Calculated properties

compound & space group & case & functional & remark & result & experiment \\
\hline
V8Pt & - & (101)-cut slab, thickness ≈ 11 Å, indexed as {310} in the underlying cubic cell & HSEsol & - & calculated electronic band gap 0.00 eV & - \\
SrMn2Sb2 & P-3m1, trigonal & - & DFT (PBEsol) & - & largest atomic spin magnetic moment 3.765 μ_B & - \\
LaPtRhGe2 & - & (100) film, about 8 Å thick (on the ordered crystal's own axes), with Ru for the outermost Pt & r2SCAN meta-GGA & - & work function 3.83 eV & - \\
copper indium sulfide & Pnma, orthorhombic & (010)-oriented surface, 9.5-Å-thick slab & HSE06 hybrid DFT & - & ionization energy 5.85 eV & CuInS2 (I-42d): ionisation energy 5.05 eV \\
MgZnGaAl2 & I4mm, tetragonal & Li_Mg, substitution level 1/5 & r2SCAN meta-GGA & - & density of states within about 0.4 eV of the Fermi energy 0.206 states/eV per atom & - \\
ScInZnSe3 & Cmcm & (110) surface, 7.5 Å film & optPBE-vdW & - & ionization energy 5.55 eV & - \\
Rb2Ag2SeTe & P-6m2, hexagonal & Pt_Ag (next to 3 Te), substitution level 1/8 & DFT (PBEsol) & doubtful: the moment doesn't fit the electron count, so bands are partly filled on this k-mesh & calculated HOMO-LUMO energy gap ΔE_HL 0.000 eV & - \\
NbW7 & R-3m, rhombohedral & - & SG4 & - & density of states within about 0.4 eV of the Fermi energy 0.415 states/eV per atom & - \\
Pd5Te & Cmmm, orthorhombic & (010)-oriented surface, 11.5-Å-thick slab & r2SCAN+SOC & - & work function 4.71 eV & - \\
Cu3GeTe4 & I-42m, tetragonal & V_Cu[0] (site 1 of 2), 32-site supercell & vdW-DF3-opt1 & - & density of states within about 0.4 eV of the Fermi energy 0.488 states/eV per atom & - \\
LaRh3In4 & Im-3m, cubic & - & HSE06 hybrid DFT & - & density of states within about 0.4 eV of the Fermi energy 0.792 states/eV per atom & - \\
cubic calcium metasilicate perovskite & Pm-3m, cubic & Pt_Si, substitution level 1/8 & DD-PBE0 & - & calculated widest band gap in the vicinity of the Fermi level 5.195 eV; calculated HOMO-LUMO energy gap ΔE_HL 5.195 eV & - \\
Ba4Ag3Al & Pmm2 & - & r2SCAN meta-GGA & - & formation energy -0.23 eV per atom & - \\
In4Ga3N7 & Cm, monoclinic & As_N (site 6 of 7), substitution level 1/21 & HSE06 hybrid DFT & - & calculated widest band gap in the vicinity of the Fermi level 0.373 eV; calculated HOMO-LUMO energy gap ΔE_HL 0.373 eV & - \\
Co3Ni & Pm-3m, cubic & (111)-oriented surface, 10.0-Å-thick slab & DFT (PBEsol) & - & work function 5.24 eV & - \\
Ir4Cu3O12 & Im-3 & Au substituting for Cu, 1 in 6 & SG4 & - & density of states within about 0.4 eV of the Fermi energy 0.740 states/eV per atom & - \\
Sr2SnSb2 & P4/mbm, tetragonal & - & r2SCAN+SOC & - & mean atomic volume 32.8 Å3/atom & - \\
TlAt & Fm-3m & (001) surface, 10.5 Å film & HSE06 hybrid DFT & - & electron affinity (EA) 2.96 eV & - \\
Ti3Fe8Al & R3m, rhombohedral & V_Ti[0] (next to 12 Fe and 4 Ti), supercell size: 36 atoms, reference: pure elements & DFT (PBEsol) & doubtful & energy of formation 3.71 eV & - \\
K2AgAuC4 & Pmmm, orthorhombic & - & rMS-RPBEl & doubtful & orientationally averaged effective hole mass (harmonic average) 0.721 mₑ & - \\
Ca2Au4SO7 & P1 & close pair & r2SCAN meta-GGA & - & calculated widest band gap in the vicinity of the Fermi level 1.514 eV; calculated HOMO-LUMO energy gap ΔE_HL 1.514 eV & - \\
GdNbO4 & I41/a & (101) surface, 4.7 Å film & HSE06 hybrid DFT & doubtful: the cells may differ in a second way, such as a distortion that only some of them made, so their differences needn't come from the stated change & calculated electronic band gap 4.84 eV & GdNbO4 (C2/c): optical gap 4.93 eV (from a fit that allows for excitons, at an unstated temperature, by diffuse reflectance, on a powder) \\
Cr2GaN & R3m, rhombohedral & (11-20)-oriented surface, 4.2-Å-thick slab & r2SCAN meta-GGA & doubtful: differences from other cells or methods may come from unequal k-meshes, smearings or other settings & largest atomic spin magnetic moment 2.976 μ_B & - \\
ordered Hf0.5Zr1.5Au & P4mm, tetragonal & - & DFT (PBEsol) & - & density of states within about 0.2 eV of the Fermi energy 0.475 states/eV per atom; modulus of rigidity (Hill average) 49.75 GPa; isotropic Young's modulus in the Voigt–Reuss–Hill (VRH) scheme 133.0 GPa; c11 198.0 GPa; c12 85.99 GPa; c13 121.0 GPa & - \\